| crystal | symmetry | system | theory | remark | result | observed |
|---|---|---|---|---|---|---|
| ordered In₀.₅Al₀.₅Sb | P3m1, #156 | - | optB88-vdW | - | volume 33.4 Å3/atom | - |
| AlAs | - | (10-10) film, thickness t ≈ 14 Å | GGA-PBEsol | - | ionization potential (IP) 5.36 eV | - |
| AlH₃ | R3̄c, #167 | (112̄0) slab, 9.0 Å thick film | AM05 | - | ionization potential (IP) 6.35 eV | - |
| AgCu₃Hf₂Sc₂ | I4mm, #107 | - | GGA-PBEsol | - | ΔH_f -0.15 eV/atom | - |
| tetragonal O₂Zr | - | N dopant on an O site, sublattice concentration 1/16 | GGA-PBEsol | - | total spin moment m_s of the cell 0.999 Bohr magnetons; maximum local spin moment 0.426 Bohr magnetons | - |
| ScInAlGaO6 | R3 | - | vdW-DF-cx | - | effective mass of electrons 0.32 m_0 | - |
| Li2NbBiO6 | R-3 | (11-20) surface, 10.5 Å film | GGA-PBE | - | ionization potential (IP) 7.12 eV | - |
| CNNaO | R3m, #160 | (112̄0) slab, 6.9 Å thick film | SevenNet-0 (machine-learned potential) | - | surface energy per unit area 0.19 J m⁻² | - |
| IrCuAl2 | P4/mmm | (110) surface, 6.3 Å film | PET-MAD-S 1.6 (machine-learned potential) | - | surface energy per unit area 1.71 J m⁻² | - |
| cubic K₃Sb | - | neutral Sb vacancy, K-rich limit, 32-atom supercell | PET-OMat-S (machine-learned potential) | - | energy of formation 1.22 eV | - |
| AlGaO₃ | R3̄, #148 | - | GGA-PBE | - | calculated energy gap 3.74 eV | AlGaO3 (alloy, R-3c): band gap 6.45 eV (film, XPS energy-loss onset) |
| GeZr | Pnma, #62 | (100) slab, 3.5 Å thick film | GGA-PBEsol | - | mean nearest-neighbour distance 2.648 Å; extent of the slab's atomic coordinates along the surface normal 1.893 Å; closest atom–atom distance 2.648 Å | - |
| ordered HfGe₀.₅Si₁.₅ | C2, #5 | - | GGA-PBE | - | volume 16.6 Å3/atom | - |
| ordered Mg₀.₂Hg₀.₈S | R3m, #160 | (112̄0) slab, 6.3 Å thick film | GGA-PBE | - | electron affinity 4.54 eV | - |
| AgTiGe | - | (10-10) film, about 12 Å thick (on the ordered crystal's own axes), with Zn for the outermost Ag | GGA-PBE | - | magnetization M 0.08 μB/atom | - |
| Ga2SeS | R3m | sheet, 1 layer | PBEsol+D3(BJ) | doubtful | electron affinity 3.80 eV | - |
| Al₃Ge₃H₃Pb₂Sr | R3, #146 | - | PET-MAD-S 1.6 (machine-learned potential) | - | ΔH_f -0.09 eV/atom | - |
| ordered W₀.₅Mo₀.₅SSe | Pm, #6 | vanadium dopant on a Mo site (site 2 of 2), sublattice concentration 1/4 | HSE03 | doubtful | calculated largest eigenvalue gap in the neighborhood of the Fermi level 0.737 eV; total spin moment m_s of the cell 0.250 Bohr magnetons; maximum local spin moment 0.297 Bohr magnetons | W0.5Mo0.5SSe (alloy, P63/mmc): optical gap 1.74 eV (nanostructure, UV-Vis absorbance) |
| ordered Na₀.₅Li₀.₅TaO₃ | R3, #146 | - | LDA | doubtful: it includes the strain energy of another functional's geometry | ΔH_f -2.94 eV/atom | - |
| MoTi | - | (010) film, film thickness ~12 Å, {110}-oriented with respect to the parent cubic axes, Ni in place of the outermost Ti | optB88-vdW | - | E_vac − E_F 4.02 eV | - |
| ordered Sn₀.₁₂₅Si₀.₃₇₅Ge₀.₅ | C2, #5 | B dopant on a Si site (site 3 of 3), sublattice concentration 1/12 | GGA-PBE | doubtful: it includes the strain energy of another functional's geometry | ΔE_sub 0.90 eV | - |
| fluorite-type LuH2 | Fm-3m | neutral H interstitial, 24-atom cell | r2SCAN+rVV10 | - | N(E) within ~0.4 eV of E_F 0.165 states/eV per atom | - |
| Br₆Cs₂Se | Fm3̄m, #225 | (111) slab, 12.3 Å thick film | GGA-PBEsol | - | ionization potential (IP) 6.16 eV | - |
| SnO2 | - | (110) film, about 7 Å thick, with Hf for the outermost Sn | HSEsol | - | calculated energy gap 3.12 eV | - |